When LiSrYS3 in C2/m, No. 12 is calculated with HSE06, the calculated energy gap is 2.6 eV. When Cu2MnGeS4 in I-42m, No. 121 is calculated with HSE06, the calculated energy gap is 1.9 eV. Measurements on Cu2MnGeS4 (orthorhombic wurtz-stannite, Pmn21) find a band gap of 2.21 eV (powder, diffuse reflectance UV-vis-NIR). We ran HSE06 on GeTaTe4 in Cmc2_1, No. 36 and found that its calculated energy gap is 0.0 eV. When CrTa2Te6 in C2/m, No. 12 is calculated with HSE06, the calculated energy gap is 0.0 eV. When Ba6Ge2NF in P2_1/c, No. 14 is calculated with r2SCAN+rVV10, the calculated energy gap is 0.6 eV. We ran GW (G₀W₀@r2SCAN) on Ba2PtZrO6 in Fm-3m, No. 225 and found that its calculated energy gap is 3.6 eV. We ran r2SCAN+U on cobalt(III) sulfate (Co2(SO4)3) in P-1, No. 2 and found that its calculated energy gap is 1.3 eV. When NpZn3P3 in P6_3/mmc, No. 194 is calculated with r2SCAN, the calculated energy gap is 0.0 eV.